DFT results

Formula, Space group, System, Theory, Remark, Cell volume per atom [Å^3/atom], measured
scheelite-type O4ScV, I4_1/a, -, PBEsol, -, 10, "O4ScV (I41/amd): volume 11.79 Å³/atom (296 K, diffraction)"
BrCl5K3Lu, P1, -, PBEsol, -, 32, -
ordered MgSe0.2Te0.8, I-4m2, "(001) biaxial strain, ε = -2%", SCAN, -, 31, -
CdMgSe7Zn5, R3m, -, r2SCAN, -, 24, -
Ti3W3Ge2Si, P-62m, -, TPSS, -, 15, -
AgPd2Zn, Fm-3m, P = 16 GPa, optB88-vdW, -, 14, -
PbS3SeZr, Cmc2_1, -, r²SCAN+D3(BJ), -, 25, -
zinc-blende BeO, -, -, AFQMC, -, 7, BeO (P63mc): volume 6.90 Å³/atom (diffraction)
Cd3S4SeZn2, R3m, uniaxial strain ε = -1.5% along [11-20], LDA, -, 22, -
Ga4NP2Sb, P3m1, uniaxial strain ε = +2% along [1-100], MACE-MPA-0 (machine-learned potential), -, 21, -
Al4PNSb2, Amm2, -, PET-OMat-S (machine-learned potential), -, 22, -
Ag2O, Fm-3m, -, LDA, -, 15, Ag2O (Pn-3m): volume 17.50 Å³/atom (diffraction)
AgCu3Nb2, P-6m2, -, PBEsol, -, 14, -
S2Se4TeZn7, Cm, -, r²SCAN+D3(BJ)-ATM, -, 22, -
F8InPd2, C2/m, uniaxial strain ε = +0.5% along [010], LDA, -, 12, -
Al4Ni, R-3m, -, HISS, -, 15, -
VHf2NbC4, Pmmm, -, MACE-MPA-0 (machine-learned potential), -, 11, -
Cu4Si, I4/m, -, HSE06, -, 12, -
CdMg2Se4Zn, Amm2, -, PET-OMAD-S (machine-learned potential), -, 26, -
Ag2Na4ORb2S3, Pm, -, HSE06, -, 27, -
BaAl2S4, I422, -, SG4, -, 25, -
MgPtCuGa, F-43m, -, BLYP, -, 16, -
Ga2LaPdZn, F222, -, PBEsol, -, 19, -
As6C6Mn2Ru, P-31m, -, HSE06, -, 23, -
Cr5S4, I4/m, -, r²SCAN+rVV10, not the ground state; doubtful, 18, -
AlC4Hf2Nb, Pmmm, -, SevenNet-l3i5 (machine-learned potential), -, 12, -
ordered Mg0.4Zn0.6Te, I-4m2, uniaxial strain ε = +1.5% along [110], r²SCAN+D4, -, 30, -
ScV3O4Br4, Fmm2, -, rVV10, -, 19, -
In2Ge2O7, Fd-3m, -, MACE-MPA-0 (machine-learned potential), -, 11, "In2Ge2O7 (C2/m): volume 12.73 Å³/atom (300 K, diffraction)"
Ba2Cd2Cu2S5, C2/m, -, r2SCAN, -, 23, -
2H-S2V, P6_3/mmc, -, rVV10, -, 18, -
OTeZr, P4/nmm, -, HSE06, -, 21, -